Simulation summary

formula & symmetry & method & remark & result & lab value \\
\hline
BaInBi4 & F-43m & r2SCAN+rVV10 & - & dip position in the reflection spectrum 620 nm; reflectance at the dip 60 % & - \\
Ni$_{6}$Ge$_{2}$Si & #189 & r²SCAN & - & ε$_{2}$^inter(3 eV) 12; ε$_{2}$^inter(5 eV) 10 & - \\
Er2Au2Sn & P42/mnm & r²SCAN & - & real permittivity ε′ at 633 nm 0.68; Im(ε) at 633 nm 23 & - \\
GaZr$_{4}$C$_{2}$As & #187 & r²SCAN & - & reflectivity at 450 nm 43 %; reflectivity at 550 nm 44 %; reflectivity at 633 nm 44 %; reflectivity at 650 nm 44 % & - \\
UY$_{3}$Cs$_{4}$Se$_{8}$ & #166 & r2SCAN+rVV10 & - & fully spin-polarised energy range at the top of the valence band 2.08 eV; fully spin-polarised energy range at the bottom of the conduction band 0.11 eV & - \\
CeCoSb2 & P4/nmm & r²SCAN & - & V$_{zz}$ at the Co nucleus -2.19 ×10²¹ V/m²; EFG asymmetry (Co) 0.00; Co quadrupolar coupling magnitude 22.2 MHz; highest Co NQR frequency 4.76 MHz & - \\
AlRh$_{3}$Fe$_{2}$ & #65 & r²SCAN & - & bare conduction-electron plasma energy E$_{p}$ 4.38 eV; minimum Drude plasma frequency over polarization directions 3.77 eV; position of the lowest plasmon resonance 16.78 eV; solar absorptance of an opaque sample 44 %; T$_{vis}$ of a 10 nm film 18 %; width of the hyperbolic region 0.00 eV & - \\
V$_{2}$FeS$_{4}$ & #12 & r²SCAN & - & m(Fe) 3.34 Bohr magnetons; m(V) -1.63 Bohr magnetons & - \\
W$_{3}$B$_{2}$ & #71 & r²SCAN & - & worst-axis ρ$_{0λ}$ 14.8 ×10⁻¹⁶ Ω m² & - \\
BiTeO$_{4}$ & #5 & r²SCAN & - & average net Bader charge per Bi atom 2.05 e; average net Bader charge per Te atom 2.93 e; average net Bader charge per O atom -1.24 e & - \\
InK$_{5}$Br$_{6}$ & #12 & r2SCAN+rVV10 & - & computed direct band gap 3.80 eV & - \\
Ba4Se2BrCl & P2/m & r2SCAN+rVV10 & - & ε$_{2}$^inter(3 eV) 0.27; ε$_{2}$^inter(5 eV) 2.9 & - \\
Nb$_{2}$Rb$_{4}$Si$_{8}$O$_{23}$ & #2 & r2SCAN shifted to the HSE06 gap & - & direct absorption onset at α = 1 μm⁻¹ 5.80 eV; computed absorption onset energy minus bandgap 0.08 eV; direct absorption onset at α = 10 μm⁻¹ 6.07 eV; direct absorption coefficient at 589 nm 0.00 per μm; theoretical maximum power conversion efficiency of a 0.5 μm thick solar cell from direct absorption 0.0 % & - \\
InNi$_{4}$La$_{2}$Si$_{3}$ & #115 & r²SCAN & - & bare conduction-electron plasma energy E$_{p}$ 4.09 eV; minimum Drude plasma frequency over polarization directions 3.16 eV; position of the lowest plasmon resonance 14.38 eV; plasmonic FOM (−Re ε/Im ε) at 633 nm 0.09; solar absorptance of an opaque sample 43 %; T$_{vis}$ of a 10 nm film 33 % & - \\
PuPaLi$_{2}$Cl$_{8}$ & #2 & r2SCAN+U & - & electronic density of states at the Fermi level N(E$_{F}$) 0.26 per eV per atom & - \\
alpha-Ti(HPO$_{4}$)$_{2}$·H$_{2}$O & - & r2SCAN+rVV10 & - & bulk modulus B$_{0}$ 32 GPa & - \\
PdRbSe & #12 & r2SCAN+rVV10 & - & closest Pd–Se contact distance 2.44 angstrom; closest Rb–Pd contact distance 3.31 angstrom & - \\
IrLa$_{6}$Br$_{11}$ & #12 & r2SCAN+rVV10 & - & occupation n_5d per La atom 1.8; centroid of the occupied La 5d PDOS (E$_{VBM}$ = 0) -3.50 eV; occupation n_4f per La atom 0.2; centroid of the occupied La 4f PDOS (E$_{VBM}$ = 0) -3.14 eV; occupation n_5d per Ir atom 7.7; centroid of the occupied Ir 5d PDOS (E$_{VBM}$ = 0) -2.58 eV & - \\
Pt$_{8}$Rh$_{3}$Ni$_{2}$ & #2 & r²SCAN & - & worst-axis ρ$_{0λ}$ 10.2 ×10⁻¹⁶ Ω m²; spin polarization of the current -14 % & - \\
AlMnCu$_{2}$ Heusler alloy & - & r²SCAN & metallic, and in good metals electrons carry most of the heat & κ$_{e}$ at room temperature (Wiedemann–Franz, PBEsol) 110 W/m·K; Pugh ratio (K/G) 2.44; longitudinal acoustic velocity 5.49 km/s; transverse sound velocity 2.83 km/s; average sound velocity 3.17 km/s; θ$_{D}$ 402 K; amorphous limit of the lattice thermal conductivity 1.1 W/m·K & Debye temperature 330 K (calorimetric, low-temperature specific heat) \\
Pd$_{3}$RhSc$_{4}$ & #123 & r²SCAN & - & ε$_{2}$^inter(3 eV) 4.6; ε$_{2}$^inter(5 eV) 14 & - \\
YSeF & R-3m & HSE & - & computed energy band gap 2.58 eV & - \\
Pu$_{2}$LaCs$_{3}$Te$_{6}$ & #12 & r2SCAN+rVV10 & - & net magnetization 0.00 Bohr magnetons per atom & - \\
AlMg$_{2}$Sc$_{3}$ & #123 & r²SCAN & - & net magnetization 0.09 Bohr magnetons per atom & - \\
Au$_{2}$Rb$_{8}$O$_{3}$ & #12 & r2SCAN+rVV10 & - & average net Bader charge per Rb atom 0.76 e; average net Bader charge per Au atom -0.84 e; average net Bader charge per O atom -1.46 e & - \\
C$_{13}$H$_{16}$N$_{2}$O$_{3}$ & #2 & r2SCAN+rVV10 & - & 24 component of the elastic stiffness tensor in Voigt notation 5.1 GPa; 25 component of the elastic stiffness tensor in Voigt notation -7.3 GPa; 26 component of the elastic stiffness tensor in Voigt notation -3.7 GPa; 34 component of the elastic stiffness tensor in Voigt notation 4.7 GPa; 35 component of the elastic stiffness tensor in Voigt notation -3.5 GPa; 36 component of the elastic stiffness tensor in Voigt notation -4.0 GPa & - \\
Sr$_{2}$Rh$_{4}$GeBi$_{3}$ & #115 & r²SCAN & - & V$_{zz}$ at the Sr nucleus -0.46 ×10²¹ V/m²; EFG asymmetry (Sr) 0.13; Sr quadrupolar coupling magnitude 3.41 MHz; highest Sr NQR frequency 0.568 MHz; V$_{zz}$ at the Ge nucleus -7.60 ×10²¹ V/m²; EFG asymmetry (Ge) 0.00 & - \\
Zn$_{6}$BaSi$_{2}$ & #123 & r²SCAN & - & 11 component of the elastic stiffness tensor in Voigt notation 145 GPa; 12 component of the elastic stiffness tensor in Voigt notation 20.1 GPa; 13 component of the elastic stiffness tensor in Voigt notation 45.5 GPa; 33 component of the elastic stiffness tensor in Voigt notation 57.7 GPa; 44 component of the elastic stiffness tensor in Voigt notation 49.2 GPa; 66 component of the elastic stiffness tensor in Voigt notation 36.8 GPa & - \\
NaMoO$_{6}$As & #29 & HSE & - & computed direct band gap 4.34 eV; computed E$_{gap}$ with SO coupling 4.21 eV & - \\
EuPdPb2 & Cmcm & r²SCAN & - & computed E$_{gap}$ with SO coupling 0.00 eV & - \\
CuNiSc$_{2}$C & #123 & r²SCAN & - & shear modulus 64.3 GPa; Young's modulus (Y) 166 GPa; lateral contraction ratio ν 0.29; crystal density 5.05 g/cm^3; bulk modulus of elasticity 128 GPa; universal anisotropy index A^U 1.0 & - \\
SnRu$_{6}$Nb$_{5}$ & #71 & r²SCAN & - & cell volume per atom 15.9 Å^3/atom & - \\